First-principles data

Compound & Symmetry & System & Theory & Remark & Result & experimental value \\
\hline
Co$_{4}$PtNi$_{3}$(11-20) surface & R3m & t$_{film}$ = 6.3 Å & MACE-MPA-0 (machine-learned potential) & - & surface energy 2.28 J/m2 & - \\
LiNiF$_{3}$ & R-3 & neutral nickel-on-lithium antisite defect (Ni$_{Li}$), 40-atom host supercell & DFT-r2SCAN & - & largest shift of a host atom 0.092 Å & - \\
Ba$_{2}$InO$_{3}$Cl(100) surface & P4/nmm & t$_{film}$ = 10.5 Å & DFT-r2SCAN & - & mean distance to the nearest neighbour 2.401 Å; distance between the film's outermost nuclei 8.828 Å; shortest distance between two atoms 2.057 Å & - \\
PbBi3Fe3TiO12 & P1 & neutral O vacancy (site 12 of 12), 40-atom cell & mBEEF & not the ground state & computed widest gap near the Fermi level 0.569 eV; computed gap between filled and empty levels 0.000 eV & - \\
CdHg$_{2}$STe$_{2}$ & Cmc2$_{1}$ & - & DFT (LDA) & doubtful: it includes the strain energy of another functional's geometry & energy of formation -0.27 eV/atom & - \\
V$_{2}$OF$_{4}$ & P-1 & neutral interstitial oxygen (O$_{i}$), 28-atom host supercell & r2SCAN+D3(BJ) & - & net spin moment of the cell 14 μB; largest spin moment on one atom 1.681 μB & - \\
ordered AlP$_{0.8}$Sb$_{0.2}$ & I-4 & - & r2SCAN+rVV10 & doubtful & mean electron mass 0.32 m_e & - \\
delafossite CuGaO2 & R-3m & Mo substituting for Ga, 14.3% Mo & LDA+U & doubtful & computed widest gap near the Fermi level 1.000 eV & undoped CuGaO2 (R-3m): band gap 2.55 eV (powder, optical absorption) \\